Calculated properties

| Formula | Space group | Theory | Result | lab value |
|---|---|---|---|---|
| monoclinic copper(II) fluoride | P2₁/c | rev-vdW-DF2 | lattice constant a 3.364 Å; lattice constant b 4.579 Å; lattice constant c 5.342 Å; cell angle β 120.26 degrees | a = 3.302, b = 4.56, c = 5.352 Å (295 K, powder X-ray diffraction, on the paper's own axes) |
| AgAsSe2 | R-3m | PBE0 | lattice constant a 3.881 Å; lattice constant c 19.767 Å | a = 3.915, c = 20.376 Å (diffraction) |